DFT results

With r2SCAN, from the optical spectrum, we obtain for cubic NaAu$_4$Hg (space group F$\bar{4}$3m, no. 216) (wavelength: 633, thickness: 10) a plasma energy of the free electrons of 4.35 eV.
Calculations on Mg6Pd (space group I4/mmm) (wavelength: 532, thickness: 10) with PBE, from the optical spectrum yield a plasma energy of the free electrons of 7.08 eV.
With r2SCAN, from the optical spectrum, we obtain for SrMg8Pt (space group P4/m) a plasma energy of the free electrons of 5.02 eV.
Calculations on 1T-tantalum(IV) sulfide with r2SCAN+rVV10, from the optical spectrum yield a plasma energy of the free electrons of 4.74 eV. In experiments on TaS2 (P63/mmc), the plasma energy is 2.98 eV (roughly, in the basal plane, from the integrated optical conductivity, on a single crystal).
Calculations on Mg3In (space group I4/mmm) (wavelength: 300, thickness: 10) with PBEsol, from the optical spectrum yield a plasma energy of the free electrons of 8.16 eV.
Calculations on rhombohedral La$_2$TeI$_2$ (space group R$\bar{3}$m, no. 166) with r2SCAN, from the optical spectrum yield a plasma energy of the free electrons of 2.75 eV.
With r2SCAN, from the optical spectrum, we obtain for cubic LiPtBi (space group F$\bar{4}$3m, no. 216) a plasma energy of the free electrons of 6.49 eV.
Calculations on orthorhombic CsTh$_2$Te$_6$ (space group Amm2, no. 38) with r2SCAN+rVV10, from the optical spectrum yield a plasma energy of the free electrons of 3.69 eV.
Calculations on trigonal YSiI (space group P$\bar{3}$m1, no. 164) (wavelength: 633, thickness: 10) with PBE, from the optical spectrum yield a plasma energy of the free electrons of 3.73 eV.
Calculations on trigonal ordered Ba$_{0.5}$Sr$_{0.5}$PtP (space group P$\bar{3}$m1, no. 164) (wavelength: 544, thickness: 10) with r2SCAN+rVV10, from the optical spectrum yield a plasma energy of the free electrons of 4.82 eV.
With r2SCAN, from the optical spectrum, we obtain for orthorhombic MgCuGa$_2$ (space group Cmcm, no. 63) a plasma energy of the free electrons of 6.38 eV.
Calculations on orthorhombic TiSBr (space group Pmmn, no. 59) with r2SCAN, from the optical spectrum yield a plasma energy of the free electrons of 3.41 eV.
With r2SCAN, from the optical spectrum, we obtain for orthorhombic CaNiGa$_2$ (space group Cmcm, no. 63) a plasma energy of the free electrons of 4.90 eV.
With r2SCAN+rVV10, from the optical spectrum, we obtain for BaTi2Nb2O6 (space group P4/mmm) a plasma energy of the free electrons of 1.79 eV.
With r2SCAN+rVV10, from the optical spectrum, we obtain for tetragonal BaCuSb$_2$ (space group P4/nmm, no. 129) a plasma energy of the free electrons of 4.80 eV.
With r2SCAN, from the optical spectrum, we obtain for orthorhombic barium tritelluride (BaTe$_3$) (space group Cmcm, no. 63) a plasma energy of the free electrons of 5.60 eV.
Calculations on BaOsB (space group P4/nmm) (wavelength: 1000, thickness: 10) with r2SCAN, from the optical spectrum yield a plasma energy of the free electrons of 2.86 eV.
With r2SCAN, from the optical spectrum, we obtain for MnP-type IrSi (space group Pnma) (wavelength: 633, thickness: 10) a plasma energy of the free electrons of 3.81 eV.
Calculations on cubic Ni$_6$Ga$_2$C (space group Fm$\bar{3}$m, no. 225) with r2SCAN, from the optical spectrum yield a plasma energy of the free electrons of 4.27 eV.
Calculations on trigonal Pb$_3$Ti$_2$Br$_4$ (space group P$\bar{3}$m1, no. 164) with r2SCAN, from the optical spectrum yield a plasma energy of the free electrons of 4.22 eV.
With r2SCAN, from the optical spectrum, we obtain for Rh5Zn2Ga37 (space group P422) (wavelength: 633, thickness: 10) a plasma energy of the free electrons of 3.29 eV.
With r2SCAN, from the optical spectrum, we obtain for InBi (space group P4/nmm) a plasma energy of the free electrons of 3.31 eV.
Calculations on orthorhombic K$_3$PtAu$_2$ (space group Cmcm, no. 63) with r2SCAN+rVV10, from the optical spectrum yield a plasma energy of the free electrons of 4.23 eV.
Calculations on cubic NiAsP (space group P2$_1$3, no. 198) with r2SCAN, from the optical spectrum yield a plasma energy of the free electrons of 1.65 eV.